Calculated properties

Compound & Space group & System & Theory & Compression modulus [GPa] & experimental value \\
\hline
SC16 GaAs & Pa$\bar{3}$ & - & GFN1-xTB (tight binding) & 53 & GaAs (zincblende, F-43m): bulk modulus = 74.8 GPa \\
fcc Ni & - & - & DFT-PBEsol & 231 & bulk modulus = 190 GPa (polycrystal, 300 K) \\
Au2Ag3Pd3 & P4mm & - & PET-MAD-S 1.6 (machine-learned potential) & 121 & - \\
CsHgAs$_3$O$_6$ & R3 & - & MACE-MPA-0 (machine-learned potential) & 23 & - \\
Sr$_3$HfZr$_2$O$_9$ & P4/mmm & - & CHGNet 0.3.0 (machine-learned potential) & 159 & - \\
GeHfO$_3$ & Pm$\bar{3}$m & - & DFT-PBE & 168 & - \\
PbSi2N4 & Pm & - & GFN1-xTB (tight binding) & 123 & - \\
InAl2As3 & P3m1 & on the lattice of InAl2Sb3 & DFT (r2SCAN) & 17 & - \\
gamma-MoC & - & - & SevenNet-0 (machine-learned potential) & 352 & - \\
CdZnSn2O6 & R3 & - & MACE-MPA-0 (machine-learned potential) & 129 & - \\
Pb$_2$NbTiO$_6$ & P4mm & - & MACE-MPA-0 (machine-learned potential) & 59 & - \\
Li$_2$TaNbO$_6$ & Pmm2 & - & MACE-MPA-0 (machine-learned potential) & 101 & - \\
CuInTe$_2$ & R$\bar{3}$m & - & PET-MAD-S 1.6 (machine-learned potential) & 57 & CuInTe2 (I-42d): bulk modulus = 36 GPa \\
Ta$_5$Co$_{11}$ & P4mm & - & EAM (force field) & 227 & - \\
YSc2N3 & C2/m & - & PET-OMat-S (machine-learned potential) & 176 & - \\
FePt$_4$Ni$_3$ & P4mm & - & EAM (force field) & 215 & - \\
Ga$_2$AlP$_3$ & I$\bar{4}$m2 & fixed Ga$_2$AlAs$_3$ cell & SevenNet-l3i5 (machine-learned potential) & 40 & - \\
SnSi$_4$Ge$_5$ & I$\bar{4}$m2 & - & GFN1-xTB (tight binding) & 74 & - \\
Pb$_2$CdTe$_3$ & P$\bar{3}$m1 & - & MACE-MPA-0 (machine-learned potential) & 41 & - \\
rock-salt ScAs & Fm$\bar{3}$m & - & DFT-PBE & 86 & - \\
CdCoAl4 & Pmma & - & MACE-MPA-0 (machine-learned potential) & 82 & - \\
MnSi$_2$ & I4/mmm & - & DFT-PBE & 188 & - \\
PbSnO3 & Pm-3m & on the lattice of PbTiO3 & MACE-MPA-0 (machine-learned potential) & 246 & - \\
ScGa$_2$N$_3$ & P3m1 & - & PET-OMat-S (machine-learned potential) & 149 & - \\